First-principles data

With DFT-r2SCAN, we obtain for PdAu3H (space group R-3m) a formation energy per atom of -0.04 eV/atom.

Calculations on LiSiBS4 (space group I-4, tetragonal) with r2SCAN+rVV10 yield a formation energy per atom of -0.85 eV/atom.

Calculations on Cu2Be3O4 (copper beryllium oxide) (space group R-3m, rhombohedral) with r2SCAN+U yield a formation energy per atom of -2.02 eV/atom.

With r2SCAN+rVV10, we obtain for Cs2LiCoH6 (cesium lithium cobalt hydride) (space group P-3m1, trigonal) a formation energy per atom of -0.39 eV/atom.

With r2SCAN+rVV10, we obtain for B6Sb (space group R-3m, rhombohedral) a formation energy per atom of 0.00 eV/atom.

With r2SCAN+rVV10, we obtain for CdZn2(CN2)3 (space group F222, orthorhombic) a formation energy per atom of -0.09 eV/atom.

Calculations on CdAl2SnN4 (cadmium aluminum tin nitride) (space group Pmn21, orthorhombic) with r2SCAN+rVV10 yield a formation energy per atom of -0.77 eV/atom.

Calculations on ZnBe2Se2S (space group Imm2, orthorhombic) with DFT-r2SCAN yield a formation energy per atom of -0.97 eV/atom.

Calculations on alpha-KrF2 (space group I4/mmm, tetragonal) with rev-vdW-DF2 yield a formation energy per atom of -0.19 eV/atom. Experiment gives KrF2 (solid) a formation enthalpy of 18.8 kJ/mol (298 K).

Calculations on Ta4W2ReB2 (tantalum tungsten rhenium boride) (space group Cmmm, orthorhombic) with DFT-r2SCAN yield a formation energy per atom of -0.53 eV/atom.

With DFT-r2SCAN, we obtain for LaMg2NbN4 (lanthanum magnesium niobium nitride) (space group P3121, trigonal) a formation energy per atom of -1.27 eV/atom.

Calculations on B2 NiGa (space group Pm-3m, cubic) with DFT-r2SCAN yield a formation energy per atom of -0.36 eV/atom. Experiment gives it a formation enthalpy of -89.7 kJ/mol (give or take 0.02, by high-temperature direct synthesis calorimetry).

Calculations on Zn5Be4Fe3Si6O24 (space group P1, triclinic) with r2SCAN+U yield a formation energy per atom of -2.48 eV/atom.

With DFT-r2SCAN, we obtain for Ca2Te2O7 (space group Fd-3m, cubic) a formation energy per atom of -1.87 eV/atom.

Calculations on La6RhO12 (lanthanum rhodium oxide) (space group R-3, rhombohedral) with DFT-r2SCAN yield a formation energy per atom of -3.06 eV/atom.

With DFT-r2SCAN, we obtain for Cs2RbSrSiS4Br (space group P21/c, monoclinic) a formation energy per atom of -1.68 eV/atom.